Calculated properties

Task: estimate the HSE result for SnTi4SiC2 (P-6m2, #187).
Answer: density of states within about 0.2 eV of the Fermi level 0.308 states/eV per atom

Task: estimate the r²SCAN result for TiSc2MgO (P4/mmm, #123) (on the lattice of MgSc2ZrO).
Answer: density of states within about 0.2 eV of the Fermi level 0.801 states/eV per atom

Q: What does optB88-vdW give for Hg3PbTe4 (Amm2, #38)?
A: The density of states within about 0.2 eV of the Fermi level is 0.263 states/eV per atom.

Q: What does r²SCAN give for Ag3Co6Ru (P3m1, #156) (+3.6% uniaxial strain along [1-100], other dimensions held)?
A: The density of states within about 0.2 eV of the Fermi level is 0.750 states/eV per atom, the spin polarisation near the Fermi level is -42.10 % and the largest spin moment on one atom is 1.960 μB.

Q: What does r²SCAN give for Cu2Sr2SiGe3 (Amm2, #38)?
A: The density of states within about 0.2 eV of the Fermi level is 0.316 states/eV per atom.

Task: estimate the r²SCAN result for PbEr3B (Pm-3m, #221).
Answer: density of states within about 0.2 eV of the Fermi level 1.661 states/eV per atom, spin polarisation near the Fermi level -87.27 % and largest spin moment on one atom 2.859 μB

Task: estimate the r²SCAN result for IrTa9 (C2/m, #12) (+1% uniaxial strain along [010]).
Answer: density of states within about 0.2 eV of the Fermi level 0.850 states/eV per atom, energy relative to the unstrained cell 1.047 meV/atom and uniaxial stress, positive in tension 1.887 GPa

Q: What does GGA-PBEsol give for Ru7Ir (Fm-3m, #225) (+2.25% shear strain between [110] and [001])?
A: The density of states within about 0.2 eV of the Fermi level is 0.981 states/eV per atom, the energy relative to the unstrained cell is 5.955 meV/atom and the shear stress is 6.226 GPa.

Task: estimate the GGA-PBEsol result for MgCdLi2 (F-43m, #216).
Answer: density of states within about 0.2 eV of the Fermi level 0.371 states/eV per atom, mean Fermi velocity 9.385 10⁵ m/s, shear modulus (Hill average) 16.67 GPa, Young's modulus (Hill average) 42.70 GPa, elastic constant C11 40.59 GPa and elastic constant C12 28.33 GPa

Task: estimate the MN12-L result for GaNi3 (I4/mmm, #139).
Answer: density of states within about 0.2 eV of the Fermi level 1.348 states/eV per atom and mean Fermi velocity 1.817 10⁵ m/s

Task: estimate the DFT-LDA result for TiSc2O (P6_3/mmc, #194).
Answer: density of states within about 0.2 eV of the Fermi level 0.809 states/eV per atom

Q: What does OFR2 give for Zn3Sn (Pm-3m, #221)?
A: The density of states within about 0.2 eV of the Fermi level is 0.360 states/eV per atom.

Task: estimate the M06-SX result for NbRu5Al4 (P4/mmm) (at 5 GPa).
Answer: density of states within about 0.2 eV of the Fermi level 0.228 states/eV per atom

Task: estimate the r²SCAN result for CuAgIr4 (Amm2, #38) (+1.2% uniaxial strain along [010]).
Answer: density of states within about 0.2 eV of the Fermi level 1.188 states/eV per atom, energy relative to the unstrained cell 1.865 meV/atom and uniaxial stress, positive in tension 2.936 GPa

Q: What does GGA-PBEsol give for bcc indium metal?
A: The density of states within about 0.2 eV of the Fermi level is 0.464 states/eV per atom and the mean Fermi velocity is 14.97 10⁵ m/s.

Task: estimate the DFT-LDA result for AlCuAg2 (P4/mmm, #123) (on the lattice of Ni2CuAl).
Answer: density of states within about 0.2 eV of the Fermi level 0.244 states/eV per atom and mean Fermi velocity 11.81 10⁵ m/s

Q: What does r²SCAN give for Co2MnGe (Fm-3m, #225) (-1.5% biaxial strain in the (001) plane)?
A: The density of states within about 0.2 eV of the Fermi level is 0.315 states/eV per atom, the mean Fermi velocity is 5.368 10⁵ m/s, the spin polarisation near the Fermi level is 81.72 %, the largest spin moment on one atom is 3.221 μB, the orbital moment of the most magnetic element is 0.012 μB and the energy relative to the unstrained cell is 4.659 meV/atom.
In experiments on unstrained Co2MnGe (Fm-3m), the ordered moment is 3.25 μB (for Mn, XMCD).

Task: estimate the HSE result for SnMg3Ag2Zr2 (Fmmm, #69) (on the lattice of Zr2Ag2In3Sn).
Answer: density of states within about 0.2 eV of the Fermi level 0.545 states/eV per atom

Task: estimate the OFR2 result for PbAg2Pd3 (Cmmm, #65).
Answer: density of states within about 0.2 eV of the Fermi level 0.274 states/eV per atom

Task: estimate the HISS result for Rh3NiAl6 (Amm2).
Answer: density of states within about 0.2 eV of the Fermi level 0.338 states/eV per atom

Q: What does GGA-PBEsol give for Ti4C3Bi (R-3m, #166)?
A: The density of states within about 0.2 eV of the Fermi level is 0.699 states/eV per atom.

Task: estimate the r²SCAN result for Cu2Pt3Rh2 (R3m, #160).
Answer: density of states within about 0.2 eV of the Fermi level 1.216 states/eV per atom

Task: estimate the r²SCAN result for NiY5S4 (I4/m, #87).
Answer: density of states within about 0.2 eV of the Fermi level 0.626 states/eV per atom, shear modulus (Hill average) 49.06 GPa, Young's modulus (Hill average) 123.6 GPa, elastic constant C11 163.7 GPa, elastic constant C12 58.64 GPa and elastic constant C13 35.92 GPa

Task: estimate the r²SCAN result for GaIr2Ti (I4/mmm, #139) (-3% uniaxial strain along [001], other dimensions held).
Answer: density of states within about 0.2 eV of the Fermi level 0.230 states/eV per atom, mean Fermi velocity 7.428 10⁵ m/s, energy relative to the unstrained cell 15.95 meV/atom and uniaxial stress, positive in tension -12.40 GPa